Formula & Symmetry & System & Functional & Remark & Computed E$_{gap}$ [eV] & measured \\
\hline
titanium(IV) oxide (TiO$_{2}$) & Fd$\bar{3}$m, No. 227 & - & HSE06 & - & 3.19 & TiO2 (TiO2(B)): band gap = 3.0 eV (n-type) \\
SrBaF4 & P4/mmm & - & GW (G0W0 from PBE) & - & 9.42 & - \\
ordered Sn$_{0.5}$Ge$_{0.5}$O$_{2}$ & P321, No. 150 & at 0.5 GPa & PBE0@PBE & - & 4.74 & - \\
NbYO$_{2}$Se$_{2}$ & P$\bar{4}$m2, No. 115 & on the lattice of YNbO2S2 & HSE06 & - & 0.60 & - \\
MgGeC$_{2}$N$_{4}$ & C2/m, No. 12 & - & PBE & - & 0.99 & - \\
Ta2NbC3 & Ima2 & on the lattice of Ta2NbN3 & r2SCAN+rVV10 & - & 0.00 & - \\
Sn2ZrHfO6 & P4/mmm & - & HSE06@PBE & - & 2.77 & - \\
MoSeTe & P$\bar{6}$m2, No. 187 & -1% biaxial strain in the (0001) plane & r2SCAN & - & 0.65 & - \\
elemental ruthenium (Ru) & - & at 4 GPa & WC & - & 0.00 & Ru (hexagonal, P63/mmc) at ambient pressure: band gap = 0 eV (a metal, no gap) \\
lithium bismuth tungsten oxide (LiBiWO$_{6}$) & Imma, No. 74 & - & HSE06@PBE & - & 2.80 & - \\
B$_{2}$NAs & P$\bar{6}$m2, No. 187 & - & HSE06 & - & 0.00 & - \\
ordered Sn$_{0.25}$Si$_{0.75}$C & P$\bar{4}$3m, No. 215 & -0.5% uniaxial strain along [111] & GFN1-xTB (tight binding) & - & 2.08 & - \\
ordered InGa$_{0.5}$Al$_{0.5}$O$_{3}$ & R3, No. 146 & +0.8% biaxial strain in the (0001) plane & HSE06@PBE & - & 3.42 & - \\
ordered Hf$_{0.4}$Zr$_{0.6}$S$_{2}$ & - & 2D form, -1.2% biaxial strain in its plane & HSE06@PBE & - & 2.04 & - \\
spinel copper(II) gallate & - & - & MS2 & not the ground state & 0.00 & CuGa2O4 (amorphous): optical gap = 3.59 eV (film, as-deposited by RF sputtering, not crystallized, Tauc plot) \\
AuVC2O6 & R-3 & - & LDA & - & 0.00 & - \\
AlGaNP & R3m, No. 160 & at 5 GPa & HSE06 & - & 0.00 & - \\
In3P2As & C2221 & - & HSE06 & - & 0.87 & - \\
ScGaN2 & P3m1 & - & PBE & - & 2.05 & - \\
ordered CdS$_{0.5}$Se$_{0.5}$ & P3m1, No. 156 & - & HSE06@PBE & - & 1.61 & - \\
wurtzite MgS & P63mc & - & HSEsol & - & 4.42 & - \\
gallium aluminum nitride (GaAl$_{2}$N$_{3}$) & P3m1, No. 156 & - & HSE06@PBE & - & 4.08 & GaAl2N3 (alloy, P63mc): band gap = 4.87 eV (film, optical transmittance and reflectance) \\
ordered Sr$_{0.5}$Ca$_{0.5}$SnO$_{3}$ & P4/mmm, No. 123 & - & HSE06 & - & 3.28 & - \\
gallium aluminum phosphide (GaAl$_{2}$P$_{3}$) & I$\bar{4}$m2, No. 119 & +1% biaxial strain in the (100) plane & PBE0@PBE & - & 2.84 & - \\
ordered TiSi$_{0.5}$Ge$_{1.5}$ & C222$_{1}$, No. 20 & - & revPBE & - & 0.00 & - \\
WMoRu6 & P-6m2 & - & AM05 & - & 0.00 & - \\
B1 silver monochloride & - & - & GW (G0W0 from PBE) & - & 2.06 & band gap = 3.2 eV (298 K) \\
MoAsI & P$\bar{6}$m2, No. 187 & - & optB88-vdW & - & 0.00 & - \\
ordered Hf$_{0.5}$Zr$_{0.25}$Ti$_{0.25}$O$_{2}$ & P$\bar{4}$2m, No. 111 & -1.5% biaxial strain in the (001) plane & HSE06 & - & 5.14 & - \\
CsGeBr3 & R3m & on the lattice of CsGeCl3 & PBEsol & doubtful & 0.00 & - \\
2H-copper(I) aluminate & P6$_{3}$/mmc, No. 194 & -3.6% biaxial strain in the (0001) plane, other dimensions held & GW (G0W0 from PBE) & - & 3.11 & - \\
zirconium(III) nitride (ZrN) & P6$_{3}$/mmc, No. 194 & +1.6% biaxial strain in the (0001) plane & WC & - & 0.00 & unstrained ZrN (phase not stated): band gap = 0 eV (metallic, no gap) \\